Simulation summary

chalcopyrite CdGeP2 (I-42d); PET-OMat-S (machine-learned potential); volume 23 Å³/atom; vs lab value: volume = 22.15 Å³/atom (diffraction)